Simulation summary

At the HSE06+D3 level, orthorhombic ammonia gallane (Pmn2_1) shows a volume of 10.9 Å³/atom.
At the r2SCAN+rVV10 level, beta-bismuth sesquioxide shows a volume of 16.7 Å³/atom. In the lab, it shows a volume of 16.91 Å³/atom (diffraction).
According to r2SCAN+rVV10, tetragonal Cs2NbSCl5 (I4mm) has a volume of 29.7 Å³/atom.
According to DFT (r2SCAN), trigonal ScAlCO (P-3m1) has a volume of 11.7 Å³/atom. Experiment gives ScAlCO (R-3m) a volume of 11.55 Å³/atom (293 K, diffraction).